Relaxed structures from a DFT study of Br on O's site in YOF (R-3m)

They can include metastable forms and reference structures, such as a clean host or a free molecule. Learned potentials proposed many of the starting structures, and made any amorphous part.

A periodic cell (BrF22O21Y22, charge +1), relaxed in r2SCAN:
66
Lattice="7.5924 -6.5752 0 -7.5924 -2.1917 6.2998 -1.8981 -7.6711 -6.2998" pbc="T T T"
F 0.159 -8.849 -5.69
Y 3.453 -12.912 -4.616
Y 1.849 -9.784 -4.562
Br -1.903 -7.663 -4.446
O -0.021 -11.059 -4.005
O 3.727 -10.865 -4.008
O -1.906 -9.817 -2.37
O -3.796 -6.563 -2.36
O -0.026 -6.566 -2.361
O -0.014 -13.179 -2.258
O 5.697 -9.881 -2.299
O -5.67 -9.833 -2.295
O 1.829 -9.826 -2.325
Y -5.677 -7.657 -1.752
Y 0.006 -4.385 -1.759
Y -3.788 -10.967 -1.712
Y -0.018 -10.954 -1.733
Y 3.773 -10.934 -1.734
Y 1.895 -7.661 -1.716
Y 5.701 -7.693 -1.678
Y -1.9 -7.663 -1.601
F -5.602 -12.053 -0.727
F 1.904 -12.01 -0.719
F -1.898 -11.931 -0.722
F -3.757 -8.756 -0.684
F 3.705 -8.823 -0.74
F -0.033 -8.734 -0.671
F -1.943 -5.509 -0.685
F 1.874 -5.51 -0.704
F -7.523 -8.74 -0.61
F 0.011 -2.288 -0.621
F -1.88 -14.013 0.633
F 5.546 -7.864 0.618
F -5.547 -7.57 0.631
F 3.653 -4.297 0.645
F -3.778 -10.917 0.707
F 0.024 -10.924 0.686
F -1.892 -7.683 0.7
F 1.887 -7.697 0.691
F -0.04 -4.57 0.656
F -3.794 -4.384 0.692
Y -1.891 -12.012 1.731
Y 3.799 -8.785 1.74
Y -7.252 -8.527 1.669
Y -5.64 -5.392 1.746
Y -0.035 -2.597 1.681
Y -3.708 -8.776 1.779
Y 0.028 -8.793 1.795
Y -1.931 -5.568 1.786
Y 1.83 -5.57 1.764
O -1.857 -9.855 2.33
O -5.616 -9.792 2.298
O 1.916 -9.842 2.328
O -3.803 -6.588 2.323
O -0.021 -6.633 2.341
O 3.734 -6.561 2.273
O -7.513 -6.483 2.284
O -1.93 -3.411 2.323
O -3.759 -8.773 4.047
O -5.677 -5.459 4.031
O -1.878 -5.531 4.048
O 0.019 -8.792 4.098
Y -3.805 -6.575 4.574
Y 0 -6.591 4.631
Y -5.654 -3.288 4.615
F -1.929 -7.676 5.722

A periodic cell (BrF22O21Y22, charge -1), relaxed in r2SCAN with forces of up to 0.25 eV/Å left:
66
Lattice="7.5924 -6.5752 0 -7.5924 -2.1917 6.2998 -1.8981 -7.6711 -6.2998" pbc="T T T"
F 0.247 -8.73 -5.715
Y 3.46 -12.944 -4.633
Y 1.898 -9.754 -4.585
Br -1.914 -7.757 -4.448
O 0.131 -10.96 -4.076
O 3.753 -10.88 -4.025
O -3.776 -6.552 -2.367
O -0.039 -6.555 -2.368
O 5.699 -9.864 -2.301
O -5.681 -9.826 -2.297
O 1.848 -9.81 -2.332
O -1.908 -9.718 -2.291
O 0.081 -13.208 -2.207
Y -3.72 -11.018 -1.796
Y -0.088 -10.991 -1.812
Y -5.645 -7.673 -1.754
Y -0.001 -4.366 -1.77
Y 3.759 -10.925 -1.736
Y 1.885 -7.661 -1.719
Y 5.724 -7.669 -1.675
Y -1.9 -7.627 -1.594
F 3.699 -8.814 -0.755
F -5.601 -12.043 -0.737
F 1.918 -12.008 -0.728
F -3.77 -8.732 -0.658
F -0.016 -8.714 -0.662
F -1.959 -5.47 -0.695
F 1.872 -5.503 -0.74
F -1.91 -11.951 -0.637
F -7.528 -8.72 -0.634
F 0.005 -2.29 -0.57
F -1.839 -14.052 0.648
F 5.455 -7.755 0.584
F -5.571 -7.565 0.639
F -0.032 -4.613 0.557
F 3.686 -4.311 0.605
F -3.769 -10.899 0.707
F 0.027 -10.948 0.66
F -1.897 -7.657 0.695
F 1.884 -7.666 0.672
F -3.831 -4.374 0.652
Y -7.298 -8.544 1.65
Y -1.889 -12.018 1.731
Y 3.75 -8.734 1.727
Y -5.624 -5.394 1.724
Y 0.029 -8.831 1.769
Y -3.705 -8.748 1.769
Y -1.837 -5.508 1.848
Y 1.745 -5.494 1.836
Y -0.032 -2.744 1.803
O -1.865 -9.855 2.314
O -5.617 -9.751 2.304
O 1.909 -9.85 2.314
O -0.023 -6.754 2.311
O -3.801 -6.573 2.307
O -7.517 -6.482 2.274
O 3.715 -6.525 2.283
O -2.082 -3.331 2.257
O -3.749 -8.777 4.039
O -5.698 -5.441 4.019
O 0.024 -8.802 4.095
O -1.969 -5.58 4.087
Y -3.84 -6.582 4.565
Y 0.005 -6.48 4.558
Y -5.652 -3.262 4.612
F -1.903 -7.662 5.701

A periodic cell (BrF22O21Y22, charge -3), relaxed in r2SCAN with forces of up to 0.31 eV/Å left:
66
Lattice="7.5924 -6.5752 0 -7.5924 -2.1917 6.2998 -1.8981 -7.6711 -6.2998" pbc="T T T"
F 0.208 -8.864 -5.727
Y 3.498 -12.973 -4.635
Y 1.895 -9.819 -4.592
Br -1.817 -7.705 -4.452
O 0.124 -10.996 -4.059
O 3.736 -10.916 -3.988
O 1.994 -7.733 -4.039
O -3.781 -6.574 -2.358
O 5.68 -9.895 -2.265
O -5.68 -9.821 -2.301
O 1.842 -9.828 -2.308
O -1.917 -9.723 -2.302
O -0.137 -6.608 -2.271
O 0.078 -13.228 -2.192
Y -3.715 -11.048 -1.787
Y -0.077 -10.989 -1.793
Y 1.888 -7.572 -1.773
Y 0.111 -4.417 -1.821
Y 3.748 -10.924 -1.704
Y -5.646 -7.682 -1.749
Y 5.754 -7.712 -1.652
Y -1.934 -7.652 -1.551
F -5.566 -12.037 -0.73
F 1.904 -12.025 -0.735
F -3.788 -8.771 -0.655
F 3.703 -8.802 -0.727
F -0.031 -8.735 -0.654
F -1.892 -11.939 -0.644
F -2.014 -5.501 -0.621
F 1.891 -5.513 -0.598
F -0.016 -2.292 -0.567
F -7.488 -8.706 -0.541
F -0.029 -4.588 0.548
F -1.979 -14.018 0.62
F 0.019 -10.927 0.641
F 5.499 -7.785 0.644
F -5.509 -7.539 0.592
F 3.726 -4.324 0.602
F -3.753 -10.919 0.694
F -1.903 -7.705 0.718
F 1.873 -7.697 0.682
F -3.886 -4.349 0.663
Y 3.726 -8.76 1.724
Y -1.947 -11.995 1.755
Y 0.019 -8.862 1.77
Y -7.147 -8.458 1.815
Y -5.624 -5.497 1.824
Y -1.785 -5.499 1.846
Y 1.734 -5.504 1.849
Y -0.037 -2.718 1.804
Y -3.796 -8.69 1.856
O -7.651 -6.384 2.233
O 1.894 -9.861 2.338
O -0.012 -6.776 2.314
O -3.672 -6.492 2.282
O 3.716 -6.53 2.277
O -2.087 -3.334 2.265
O -1.873 -9.852 2.352
O -3.673 -8.829 4.099
O 0.032 -8.783 4.117
O -1.968 -5.606 4.113
O -5.678 -5.328 4.102
Y -3.917 -6.637 4.521
Y -0.01 -6.483 4.584
Y -5.645 -3.215 4.644
F -1.903 -7.719 5.714

A periodic cell (BrF22O21Y22, charge -2, atomic moments summing to 0.6 μB), relaxed in r2SCAN with forces of up to 0.16 eV/Å left:
66
Lattice="7.5924 -6.5752 0 -7.5924 -2.1917 6.2998 -1.8981 -7.6711 -6.2998" pbc="T T T"
F 0.173 -8.924 -5.719
Y 3.486 -12.969 -4.639
Y 1.892 -9.809 -4.579
Br -1.828 -7.715 -4.447
O 0.14 -11.01 -4.028
O 3.734 -10.907 -3.984
O 1.985 -7.685 -4.019
O -3.772 -6.575 -2.356
O 5.681 -9.886 -2.278
O -5.68 -9.824 -2.293
O 1.847 -9.821 -2.294
O -1.893 -9.723 -2.297
O -0.081 -6.585 -2.29
O 0.07 -13.242 -2.177
Y -3.711 -11.027 -1.789
Y -0.072 -11.004 -1.779
Y 0.044 -4.384 -1.784
Y 3.753 -10.935 -1.71
Y -5.645 -7.68 -1.744
Y 5.731 -7.693 -1.657
Y 1.89 -7.634 -1.733
Y -1.914 -7.647 -1.565
F -5.577 -12.035 -0.739
F 1.913 -12.028 -0.72
F -3.772 -8.77 -0.654
F 3.72 -8.806 -0.727
F 1.893 -5.51 -0.653
F -1.891 -11.936 -0.632
F -0.024 -8.731 -0.642
F -1.981 -5.483 -0.646
F -0.05 -2.299 -0.576
F -7.506 -8.739 -0.535
F -2.001 -14.031 0.627
F 5.469 -7.711 0.631
F -5.52 -7.554 0.614
F -0.016 -4.594 0.562
F 3.713 -4.312 0.608
F -3.762 -10.918 0.704
F 0.037 -10.937 0.662
F -1.904 -7.687 0.716
F 1.882 -7.691 0.681
F -3.859 -4.363 0.671
Y -1.937 -12.012 1.747
Y 3.748 -8.744 1.733
Y 0.023 -8.849 1.778
Y -3.748 -8.727 1.814
Y -7.189 -8.486 1.773
Y -5.627 -5.441 1.781
Y -0.002 -2.704 1.8
Y -1.809 -5.496 1.851
Y 1.746 -5.514 1.855
O -1.874 -9.857 2.338
O 1.906 -9.857 2.335
O -0.021 -6.768 2.318
O -3.729 -6.53 2.304
O 3.716 -6.528 2.292
O -7.615 -6.415 2.253
O -2.06 -3.313 2.255
O -3.726 -8.808 4.061
O 0.029 -8.798 4.117
O -1.967 -5.584 4.103
O -5.696 -5.387 4.067
Y -3.869 -6.606 4.548
Y -0.012 -6.495 4.582
Y -5.645 -3.241 4.638
F -1.93 -7.689 5.678

A periodic cell (BrF22O21Y22, atomic moments summing to 0.7 μB), relaxed in r2SCAN:
66
Lattice="7.5924 -6.5752 0 -7.5924 -2.1917 6.2998 -1.8981 -7.6711 -6.2998" pbc="T T T"
F 0.233 -8.727 -5.713
Y 3.47 -12.908 -4.622
Y 1.869 -9.761 -4.573
Br -1.918 -7.728 -4.44
O 0.066 -10.986 -4.06
O 3.74 -10.859 -4.014
O -0.031 -6.567 -2.364
O -3.79 -6.549 -2.361
O 0.03 -13.187 -2.253
O 5.704 -9.878 -2.295
O -5.683 -9.822 -2.29
O -1.918 -9.777 -2.325
O 1.833 -9.815 -2.324
Y -0.054 -10.967 -1.785
Y -5.663 -7.659 -1.763
Y 0.008 -4.382 -1.772
Y -3.764 -10.995 -1.745
Y 3.763 -10.927 -1.732
Y 1.891 -7.659 -1.719
Y 5.716 -7.692 -1.672
Y -1.906 -7.65 -1.597
F -5.607 -12.051 -0.739
F -1.898 -11.951 -0.678
F 1.899 -12.012 -0.733
F 3.696 -8.811 -0.744
F -3.765 -8.742 -0.676
F -0.032 -8.73 -0.669
F -1.957 -5.501 -0.695
F 1.882 -5.507 -0.722
F -7.534 -8.704 -0.632
F 0.057 -2.299 -0.604
F -1.884 -14.046 0.642
F 5.553 -7.916 0.593
F -5.563 -7.572 0.632
F -0.046 -4.602 0.58
F 3.682 -4.297 0.619
F -3.774 -10.907 0.697
F 0.026 -10.938 0.669
F -1.894 -7.677 0.692
F 1.876 -7.679 0.679
F -3.824 -4.386 0.657
Y -7.277 -8.552 1.649
Y -1.887 -12.016 1.727
Y 3.773 -8.76 1.733
Y -5.633 -5.401 1.729
Y -0.066 -2.697 1.743
Y -3.704 -8.766 1.773
Y 0.031 -8.817 1.779
Y -1.882 -5.548 1.824
Y 1.786 -5.523 1.791
O -1.858 -9.86 2.321
O 1.911 -9.851 2.318
O -5.611 -9.767 2.305
O -0.02 -6.703 2.325
O -3.794 -6.585 2.312
O -7.519 -6.494 2.267
O 3.734 -6.538 2.257
O -2.049 -3.392 2.309
O -3.748 -8.778 4.041
O -5.679 -5.461 4.009
O 0.021 -8.797 4.1
O -1.916 -5.572 4.08
Y -3.82 -6.587 4.57
Y 0.011 -6.549 4.597
Y -5.654 -3.283 4.613
F -1.922 -7.709 5.73

A periodic cell (BrF22O21Y22, charge -1), relaxed in r2SCAN with forces of up to 0.32 eV/Å left:
66
Lattice="7.5924 -6.5752 0 -7.5924 -2.1917 6.2998 -1.8981 -7.6711 -6.2998" pbc="T T T"
F 0.179 -8.786 -5.655
Y 3.295 -12.82 -4.47
Y 1.823 -9.882 -4.494
Br -2.009 -7.582 -4.518
O 3.848 -10.764 -4.07
O -0.148 -10.971 -4.05
O -1.946 -9.783 -2.389
O -0.044 -6.575 -2.379
O 5.713 -9.868 -2.294
O -5.673 -9.836 -2.299
O 1.799 -9.717 -2.277
O -3.691 -6.607 -2.283
O -0.129 -13.225 -2.219
Y 1.899 -14.122 -1.822
Y 0.047 -11.008 -1.808
Y 3.669 -10.969 -1.808
Y -3.801 -10.938 -1.696
Y 5.687 -7.706 -1.688
Y 1.884 -7.624 -1.712
Y -0.013 -4.389 -1.749
Y -1.89 -7.682 -1.618
F 3.684 -8.821 -0.752
F -5.615 -12.037 -0.72
F -1.907 -11.869 -0.735
F -3.768 -8.753 -0.669
F -1.9 -5.497 -0.666
F 1.844 -5.498 -0.717
F 1.875 -12.009 -0.638
F -7.508 -8.769 -0.648
F -0.05 -8.74 -0.646
F 0.071 -2.272 -0.644
F -1.705 -13.95 0.573
F 5.587 -8.051 0.568
F -5.567 -7.578 0.624
F 3.58 -4.272 0.571
F -3.776 -10.884 0.687
F 0.036 -10.924 0.695
F -1.903 -7.683 0.698
F 1.857 -7.694 0.677
F -0.043 -4.538 0.669
F -3.805 -4.41 0.67
Y -7.272 -8.566 1.647
Y -1.849 -11.986 1.717
Y 3.777 -8.832 1.731
Y -0.126 -2.536 1.68
Y -3.731 -8.787 1.755
Y 0.031 -8.774 1.774
Y -1.92 -5.573 1.769
Y 1.897 -5.497 1.824
Y -5.644 -5.409 1.755
O 3.725 -6.708 2.203
O 1.893 -9.852 2.333
O -5.617 -9.784 2.303
O -1.861 -9.829 2.32
O -3.803 -6.593 2.31
O -0.03 -6.627 2.328
O -7.49 -6.502 2.309
O -1.966 -3.446 2.348
O -3.753 -8.763 4.043
O -5.664 -5.458 4.029
O 0.003 -8.801 4.096
O -1.898 -5.536 4.054
Y -3.804 -6.57 4.566
Y -0.047 -6.616 4.634
Y -5.641 -3.271 4.627
F -1.971 -7.672 5.787

A periodic cell (BrF22O21Y22, charge -3), relaxed in r2SCAN with forces of up to 0.40 eV/Å left:
66
Lattice="7.5924 -6.5752 0 -7.5924 -2.1917 6.2998 -1.8981 -7.6711 -6.2998" pbc="T T T"
F 0.01 -9.288 -5.78
Y 3.475 -12.99 -4.669
Y 1.897 -9.812 -4.617
Br -1.791 -7.696 -4.533
O 0.222 -11.09 -3.97
O 3.744 -10.919 -4.044
O -5.639 -9.796 -2.367
O -3.76 -6.566 -2.391
O 5.643 -9.867 -2.318
O 1.868 -9.78 -2.327
O -1.852 -9.692 -2.329
O -0.153 -6.554 -2.292
O 0.044 -13.29 -2.116
Y -3.691 -10.975 -1.847
Y -0.049 -11.001 -1.765
Y 1.869 -7.546 -1.807
Y 0.088 -4.368 -1.803
Y 3.75 -10.9 -1.748
Y -5.631 -7.671 -1.744
Y 5.742 -7.687 -1.681
Y -1.92 -7.627 -1.575
F 1.917 -11.994 -0.784
F -5.532 -11.893 -0.714
F -1.922 -11.892 -0.651
F -3.792 -8.756 -0.683
F 3.721 -8.794 -0.735
F -0.009 -8.691 -0.662
F 1.903 -5.507 -0.615
F -1.995 -5.448 -0.644
F -7.326 -8.875 -0.45
F -0.239 -2.344 -0.546
F 3.74 -4.287 0.549
F -1.825 -13.991 0.595
F 0.04 -10.894 0.623
F -5.506 -7.463 0.586
F 5.357 -7.516 0.592
F 0.025 -4.602 0.558
F -3.74 -10.858 0.728
F -1.923 -7.676 0.683
F 1.878 -7.67 0.684
F -3.876 -4.333 0.659
Y -1.953 -11.959 1.733
Y 3.747 -8.723 1.682
Y 0.023 -8.835 1.769
Y -3.821 -8.669 1.829
Y -7.172 -8.347 1.818
Y -5.607 -5.45 1.837
Y -1.804 -5.441 1.806
Y 0.099 -2.719 1.788
Y 1.725 -5.537 1.883
O -5.688 -9.894 2.185
O -2.007 -3.233 2.168
O -1.865 -9.81 2.336
O 1.912 -9.824 2.334
O -0.066 -6.76 2.312
O -3.668 -6.471 2.268
O 3.693 -6.492 2.309
O -7.634 -6.284 2.264
O -3.691 -8.814 4.069
O 0.052 -8.77 4.135
O -2.015 -5.504 4.069
O -5.684 -5.292 4.13
Y -3.928 -6.62 4.501
Y -0.082 -6.438 4.561
Y -5.599 -3.178 4.627
F -1.882 -7.585 5.644

A periodic cell (BrF44O43Y44, charge +1), relaxed in r2SCAN with forces of up to 0.15 eV/Å left:
132
Lattice="-1.8981 -1.0959 12.5995 -11.3886 2.1917 -6.2998 3.7962 -10.9587 -6.2998" pbc="T T T"
Br -7.605 -8.768 -10.696
O -5.707 -7.673 -8.645
O -7.592 -4.412 -8.616
Y -3.794 -8.771 -8.036
Y -5.685 -5.465 -8.033
Y -7.6 -8.77 -7.884
F -1.944 -9.885 -6.998
F -7.6 -6.601 -6.978
F -3.809 -6.587 -7
F -9.471 -3.316 -7.001
F -0.161 -8.688 -5.654
F -9.326 0.994 -5.675
F -7.605 -8.778 -5.594
F -3.832 -8.774 -5.622
F -9.488 -5.517 -5.618
F -5.705 -5.489 -5.626
F -1.932 -5.462 -5.616
F -7.591 -2.22 -5.612
Y -2.004 -9.863 -4.562
Y 1.545 -9.64 -4.613
Y -3.82 -6.568 -4.567
Y -0.073 -6.494 -4.569
Y -9.46 -3.38 -4.558
Y -5.706 -3.291 -4.568
Y -7.586 -0.021 -4.584
Y -5.718 -9.878 -4.537
Y -7.595 -6.59 -4.538
O -5.708 -7.683 -4.012
O -1.936 -7.665 -4.004
O 1.812 -7.588 -4.015
O -7.589 -4.422 -4.003
O -3.811 -4.379 -4.01
O -9.484 -1.198 -4.027
O -5.696 -1.1 -4.009
O -5.71 -9.867 -2.269
O -1.919 -9.865 -2.29
O 1.897 -9.859 -2.344
O -7.599 -6.591 -2.269
O -3.817 -6.573 -2.299
O -0.032 -6.566 -2.29
O -9.494 -3.294 -2.295
O -5.725 -3.29 -2.312
O -1.912 -3.287 -2.277
O -11.397 0.008 -2.346
O -7.632 0.01 -2.322
O -3.806 -0.003 -2.277
Y -5.686 -7.668 -1.756
Y -0.015 -4.395 -1.756
Y -9.492 -7.67 -1.693
Y -1.921 -7.671 -1.739
Y 1.883 -7.655 -1.734
Y -7.598 -4.385 -1.723
Y -3.82 -4.381 -1.737
Y -9.497 -1.113 -1.739
Y -5.717 -1.104 -1.742
Y -1.93 -1.113 -1.698
F -3.788 -8.782 -0.688
F 0.007 -8.776 -0.697
F -5.706 -5.452 -0.69
F -1.942 -5.498 -0.686
F -9.496 -5.409 -0.707
F -7.611 -2.177 -0.695
F -3.892 -2.225 -0.72
F -9.522 1.106 -0.681
F -7.555 -8.746 -0.619
F 0.007 -2.269 -0.629
F -5.557 -7.587 0.641
F -9.495 -7.475 0.646
F -0.009 -4.574 0.645
F -2.04 -1.265 0.625
F 0.009 -10.972 0.683
F -1.881 -7.701 0.685
F -7.591 -4.356 0.692
F -3.796 -4.384 0.692
F -9.508 -1.084 0.682
F -5.73 -1.095 0.691
Y -3.716 -8.783 1.735
Y -7.251 -8.557 1.678
Y -9.495 -5.444 1.72
Y -5.645 -5.401 1.74
Y -0.02 -2.611 1.674
Y -11.395 -2.177 1.739
Y -7.603 -2.191 1.735
Y -3.811 -2.193 1.724
Y 0.023 -8.8 1.75
Y -1.925 -5.574 1.75
O -1.873 -9.882 2.297
O 1.903 -9.886 2.316
O -5.612 -9.835 2.282
O -3.796 -6.596 2.313
O 0.002 -6.627 2.317
O -7.519 -6.501 2.285
O -1.925 -3.403 2.3
O -9.5 -3.271 2.296
O -5.689 -3.263 2.298
O -11.407 0.002 2.312
O -7.635 -0.006 2.307
O -3.886 0.033 2.274
O -3.783 -8.772 4.017
O 0 -8.797 4.037
O -5.674 -5.46 4.019
O -1.899 -5.502 4.027
O -11.397 -2.202 4.015
O -7.576 -2.205 3.996
O -3.774 -2.172 3.992
Y -1.912 -9.868 4.554
Y -3.796 -6.578 4.582
Y 0 -6.588 4.581
Y -9.485 -3.294 4.562
Y -5.689 -3.276 4.574
Y -1.905 -3.304 4.577
Y -11.385 -0.02 4.6
Y -7.6 -0.015 4.581
Y -3.814 0.005 4.57
F -1.899 -7.656 5.625
F -7.593 -4.393 5.603
F -3.787 -4.364 5.621
F -0.005 -4.363 5.606
F -9.426 -1.151 5.577
F -5.683 -1.098 5.615
F -1.881 -1.081 5.623
F -0.058 -10.96 5.698
F -0.015 -6.542 6.994
F -5.7 -3.285 6.986
F -1.905 -3.269 6.99
F -7.579 -0.011 6.989
Y -3.823 -4.361 8.041
Y -5.697 -1.113 8.042
Y -1.919 -1.111 8.083
O -1.924 -5.446 8.589
O -3.807 -2.19 8.614
O -1.912 -1.111 10.377

A periodic cell (BrF44O43Y44, charge -1), relaxed in r2SCAN:
132
Lattice="-1.8981 -1.0959 12.5995 -11.3886 2.1917 -6.2998 3.7962 -10.9587 -6.2998" pbc="T T T"
Br -7.592 -8.908 -10.736
O -5.714 -7.68 -8.652
O -7.585 -4.428 -8.627
Y -3.8 -8.797 -8.031
Y -5.687 -5.479 -8.046
Y -7.598 -8.769 -7.882
F -1.938 -9.885 -6.977
F -7.578 -6.585 -6.971
F -3.836 -6.609 -6.985
F -9.438 -3.329 -7.015
F -7.6 -8.777 -5.59
F -3.815 -8.767 -5.596
F -0.148 -8.724 -5.627
F -9.477 -5.536 -5.63
F -5.693 -5.492 -5.622
F -1.94 -5.483 -5.608
F -7.535 -2.236 -5.637
Y 1.577 -9.695 -4.604
Y -3.821 -6.57 -4.559
Y -0.057 -6.514 -4.572
Y -5.718 -3.305 -4.564
Y -7.545 -0.003 -4.576
Y -2 -9.853 -4.54
Y -7.605 -6.579 -4.543
Y -9.534 -3.348 -4.495
O -9.34 -1.14 -4.083
O -5.707 -7.688 -4.014
O -1.932 -7.657 -3.987
O 1.816 -7.615 -4.015
O -7.581 -4.429 -4.009
O -3.801 -4.386 -4.007
O -5.674 -1.111 -3.995
O -5.718 -9.875 -2.268
O -1.934 -9.861 -2.266
O 1.912 -9.868 -2.339
O -7.598 -6.601 -2.286
O -3.824 -6.587 -2.301
O -0.02 -6.575 -2.28
O -5.717 -3.3 -2.314
O -1.908 -3.286 -2.273
O -7.616 0.009 -2.307
O -3.802 -0.006 -2.26
O -9.387 -3.366 -2.24
O -11.398 0.096 -2.249
Y -5.695 -7.68 -1.759
Y -0.018 -4.397 -1.751
Y -9.57 -1.178 -1.797
Y -9.507 -7.658 -1.692
Y -1.919 -7.669 -1.716
Y 1.89 -7.664 -1.727
Y -7.566 -4.414 -1.719
Y -3.816 -4.391 -1.726
Y -5.733 -1.107 -1.73
Y -1.929 -1.114 -1.678
F -3.807 -8.782 -0.686
F 0.014 -8.793 -0.7
F -7.574 -8.703 -0.653
F -9.497 -5.455 -0.686
F -5.706 -5.489 -0.689
F -1.96 -5.503 -0.702
F -3.911 -2.251 -0.731
F -7.587 -2.185 -0.673
F -9.493 1.128 -0.652
F -0.002 -2.276 -0.566
F -5.575 -7.612 0.643
F -0.001 -4.635 0.559
F -2.198 -1.086 0.592
F -0.015 -10.995 0.694
F -1.888 -7.711 0.674
F -9.486 -7.531 0.685
F -7.593 -4.372 0.695
F -3.841 -4.4 0.662
F -9.508 -1.091 0.694
F -5.736 -1.077 0.704
Y -3.713 -8.763 1.748
Y -7.277 -8.599 1.675
Y -9.498 -5.465 1.709
Y -5.63 -5.425 1.745
Y -7.612 -2.198 1.732
Y -3.851 -2.176 1.732
Y 0.023 -8.839 1.752
Y -1.839 -5.537 1.825
Y -0.017 -2.787 1.82
Y -11.396 -2.188 1.751
Y -9.517 1.071 1.753
O -2.074 -3.339 2.247
O -1.888 -9.894 2.304
O 1.913 -9.907 2.317
O -5.593 -9.816 2.311
O 0.009 -6.753 2.281
O -3.796 -6.603 2.314
O -7.52 -6.52 2.277
O -9.501 -3.284 2.303
O -5.713 -3.282 2.299
O -11.407 -0.003 2.318
O -7.638 -0.008 2.314
O -3.906 0.055 2.322
O -3.779 -8.787 4.038
O 0.002 -8.804 4.03
O -5.686 -5.473 4.022
O -11.404 -2.202 4.029
O -7.572 -2.214 3.999
O -3.795 -2.172 4.013
O -1.996 -5.575 4.092
Y 0.007 -6.495 4.521
Y -1.834 -3.372 4.522
Y -1.896 -9.855 4.564
Y -3.825 -6.609 4.591
Y -9.48 -3.311 4.574
Y -5.674 -3.285 4.575
Y -11.397 -0.022 4.618
Y -7.604 -0.023 4.584
Y -3.81 -0.017 4.584
F -7.583 -4.416 5.592
F -3.811 -4.373 5.644
F -9.411 -1.18 5.56
F -5.7 -1.105 5.626
F -0.038 -10.909 5.679
F -1.892 -7.69 5.66
F -0.003 -4.391 5.695
F -1.906 -1.056 5.657
F -11.068 0.052 6.875
F -0.008 -6.56 7.012
F -5.711 -3.288 6.991
F -1.909 -3.275 6.998
F -7.568 -0.005 6.982
Y -3.822 -4.366 8.032
Y -5.697 -1.119 8.06
Y -1.919 -1.128 8.078
O -1.928 -5.461 8.586
O -3.812 -2.2 8.618
O -1.919 -1.125 10.385

A periodic cell (BrF44O43Y44, charge -3), relaxed in r2SCAN:
132
Lattice="-1.8981 -1.0959 12.5995 -11.3886 2.1917 -6.2998 3.7962 -10.9587 -6.2998" pbc="T T T"
Br -7.495 -8.83 -10.774
O -5.798 -7.732 -8.579
O -7.589 -4.418 -8.617
Y -3.781 -8.696 -8.103
Y -5.576 -5.518 -8.116
Y -7.601 -8.77 -7.884
F -1.91 -9.89 -6.97
F -7.611 -6.584 -6.951
F -9.442 -3.323 -7.018
F -3.81 -6.6 -6.902
F -9.251 0.932 -5.762
F -7.594 -8.779 -5.583
F -3.807 -8.769 -5.597
F -0.117 -8.72 -5.625
F -9.481 -5.519 -5.621
F -5.694 -5.491 -5.619
F -1.925 -5.463 -5.607
F -7.546 -2.256 -5.642
Y -1.981 -9.849 -4.564
Y 1.62 -9.691 -4.613
Y -7.598 -6.572 -4.556
Y -3.813 -6.565 -4.554
Y -0.058 -6.507 -4.579
Y -5.711 -3.313 -4.575
Y -7.535 -0.04 -4.591
Y -9.532 -3.337 -4.478
O -9.329 -1.16 -4.053
O -5.698 -7.685 -4.018
O -1.924 -7.653 -3.992
O 1.794 -7.605 -3.997
O -7.575 -4.429 -4.001
O -3.799 -4.383 -4.01
O -5.657 -1.128 -4.008
O 1.922 -9.868 -2.353
O -5.709 -9.874 -2.272
O -1.905 -9.856 -2.285
O -7.592 -6.607 -2.285
O -3.812 -6.581 -2.291
O -0.024 -6.565 -2.274
O -5.709 -3.292 -2.314
O -1.915 -3.29 -2.288
O -7.603 0.006 -2.303
O -3.801 -0.018 -2.281
O -11.394 0.109 -2.27
O -9.378 -3.351 -2.228
Y -5.693 -7.682 -1.759
Y -0.014 -4.392 -1.754
Y -9.549 -1.154 -1.793
Y -9.489 -7.656 -1.682
Y -1.908 -7.671 -1.708
Y 1.916 -7.654 -1.727
Y -7.559 -4.405 -1.707
Y -3.821 -4.384 -1.715
Y -5.74 -1.086 -1.741
Y -1.925 -1.118 -1.687
F -3.783 -8.797 -0.712
F 0.037 -8.797 -0.709
F -5.707 -5.475 -0.709
F -1.939 -5.485 -0.697
F -9.481 -5.426 -0.702
F -7.576 -2.164 -0.678
F -3.89 -2.228 -0.737
F -7.549 -8.714 -0.597
F -0.048 -2.277 -0.607
F -9.497 1.096 -0.635
F -5.511 -7.581 0.563
F -9.661 -7.48 0.627
F 0.038 -4.596 0.557
F -3.841 -4.377 0.643
F -2.146 -1.1 0.604
F 0.001 -10.986 0.688
F -1.859 -7.718 0.653
F -7.597 -4.321 0.668
F -9.489 -1.098 0.709
F -5.723 -1.079 0.697
Y 0.016 -8.837 1.75
Y -9.524 -5.44 1.708
Y -7.583 -2.211 1.732
Y -3.838 -2.188 1.718
Y -9.493 1.072 1.737
Y -3.778 -8.704 1.808
Y -7.126 -8.507 1.808
Y -5.609 -5.515 1.808
Y -1.786 -5.505 1.817
Y 0.016 -2.729 1.811
Y -11.383 -2.176 1.758
O -5.564 -9.972 2.233
O -7.64 -6.424 2.206
O -2.043 -3.317 2.231
O -1.873 -9.889 2.301
O 1.921 -9.902 2.309
O 0.027 -6.752 2.286
O -3.656 -6.523 2.269
O -9.495 -3.262 2.31
O -5.694 -3.274 2.293
O -11.391 0.003 2.313
O -7.616 -0.001 2.308
O -3.885 0.057 2.297
O 0.031 -8.802 4.032
O -11.398 -2.199 4.033
O -7.557 -2.203 3.991
O -3.761 -2.155 3.992
O -3.683 -8.827 4.073
O -1.991 -5.569 4.103
O -5.655 -5.353 4.069
Y -3.887 -6.646 4.523
Y 0.002 -6.478 4.524
Y -1.818 -3.383 4.505
Y -1.859 -9.87 4.559
Y -9.457 -3.328 4.572
Y -5.65 -3.245 4.568
Y -11.385 -0.018 4.626
Y -7.583 -0.014 4.581
Y -3.786 -0.01 4.561
F -9.37 -1.184 5.539
F -0.051 -10.962 5.649
F -7.574 -4.394 5.603
F -5.659 -1.088 5.61
F -1.864 -7.687 5.671
F 0.013 -4.365 5.701
F -3.778 -4.332 5.66
F -1.909 -1.061 5.669
F -7.522 -0.034 6.949
F -0.013 -6.532 7.006
F -5.696 -3.274 6.993
F -1.884 -3.267 7.011
Y -3.816 -4.362 8.016
Y -5.696 -1.097 8.052
Y -1.905 -1.12 8.077
O -1.919 -5.45 8.59
O -3.795 -2.193 8.613
O -1.9 -1.118 10.381
